{"formula": "C6Si5Sn", "sg": "No. 156", "case": "+2.4% uniaxial deformation along [0001], cell otherwise fixed", "xc": "r2SCAN", "calculated band gap [eV]": 1.03}
{"formula": "SSeW", "case": "isolated sheet", "xc": "PBE0@PBE", "calculated band gap [eV]": 2.91}
{"formula": "Al3AsPSb", "sg": "No. 156", "xc": "HSE06", "calculated band gap [eV]": 1.24}
{"formula": "BiSb3Se4Te2", "sg": "No. 6", "case": "+3% (001) biaxial strain, out-of-plane dimension fixed", "xc": "PBE+D3", "calculated band gap [eV]": 0.33}
{"formula": "N6Nb2V3Zr", "sg": "No. 156", "case": "[0001] axis strained uniaxially by +2%", "xc": "RPBE", "calculated band gap [eV]": 0.00}
{"formula": "MgSSeSn", "sg": "No. 187", "case": "1.5 GPa", "xc": "LDA", "calculated band gap [eV]": 0.27}
{"formula": "AgPtZr2", "sg": "No. 123", "xc": "revPBE", "calculated band gap [eV]": 0.00}
{"formula": "wurtzite SZn", "sg": "No. 186", "case": "+1.2% isotropic strain within the (0001) plane", "xc": "HSE06@PBE", "calculated band gap [eV]": 3.15, "experimental value": "unstrained SZn (P63mc): band gap 3.87 eV"}